First-principles data

[MACE-MPA-0 (machine-learned potential)] Ti3Co5 [Cmmm]: lowest optical phonon at the zone centre (negative if imaginary) = 62.43 cm⁻¹
[HSE12] tetragonal Hf2OsIn [P4/mmm, no. 123]: theoretical band gap = 0.00 eV
[PBEsol] orthorhombic CrCu3 [Pmmn, no. 59], -1% biaxial strain in the (001) plane: density of states within about 0.2 eV of the Fermi level = 0.575 states/eV per atom, largest spin moment on one atom = 2.888 μB, energy relative to the unstrained cell = 2.065 meV/atom, mean in-plane stress, positive in tension = -2.466 GPa
[HSE06] In2O3 [C2/m], +3% biaxial strain in the (001) plane, other dimensions held: theoretical smallest direct gap = 1.902 eV [experiment: unstrained In2O3 (Ia-3): band gap 2.95 eV (ceramic, diffuse reflectance)]
[r2SCAN] rhombohedral Nb3CrN4 [R-3m, no. 166]: spin polarisation near the Fermi level = 8.05 %
[r2SCAN] orthorhombic Fe2PtAu3Ir2 [Pmmm, no. 47], -0.8% biaxial strain in the (010) plane: magnetic moment = 1.13 μB/atom
[PBEsol+DMFT] triclinic Fe2P2N3Br3 [P1, no. 1]: largest lasting moment of a d shell in the paramagnet = 3.736 μB, largest instantaneous moment of a d shell = 3.781 μB
[r2SCAN] tetragonal LaInOSe2 [P4/nmm, no. 129]: electron effective mass = 1.11 m_e
[r2SCAN+D3(BJ)] β-zirconium monosilicide [Cmcm, no. 63], -3% uniaxial strain along [001]: volume = 17.1 Å³/atom [experiment: unstrained ZrSi (Cmcm): volume 17.49 Å³/atom (diffraction)]
[HSE06] InAl4P2As3 [Imm2]: theoretical smallest direct gap = 1.672 eV
[HSE06+BSE] orthorhombic carbon disulfide [Cmce, no. 64], at 1 GPa: binding energy of the lowest direct exciton = 2.112 eV, energy of the lowest bright exciton = 3.279 eV
[r2SCAN] bcc ruthenium: density of states within about 0.2 eV of the Fermi level = 1.846 states/eV per atom, mean Fermi velocity = 3.892 10⁵ m/s, energy relative to the fcc structure = 534.6 meV/atom
[PBEsol] rhombohedral Fe3Ni5 [R-3m, no. 166]: bulk modulus = 211 GPa
[HSE06] hexagonal Sc3TiN2 [P63/mmc, no. 194], at 6 GPa: theoretical band gap = 0.00 eV
[HSE06] Pd6Cd [R-3]: formation energy = -0.15 eV/atom
[r2SCAN+D3(BJ)] rhombohedral CAl4Cl6O [R3m, no. 160]: volume = 25.9 Å³/atom